compound	symmetry	system	theory	result	experiment
nickel palladium germanide (NiPdGe)	P4/nmm	-	r²SCAN	heat of formation -0.5 eV/atom	-
BiSbSe₃	-	2D sheet	GGA-PBE	CBM depth below vacuum 5.0 eV	-
tetragonal WO3	P4/ncc	-	r2SCAN+rVV10	heat of formation -2.3 eV/atom	WO3 (P21/c): formation enthalpy -842.9 kJ/mol
Hf₃ZrS₄Se₄	P3m1	ε_biax = +2.4% in the (0001) plane	PBE+D3(BJ)	V/N 24 Å^3/atom	-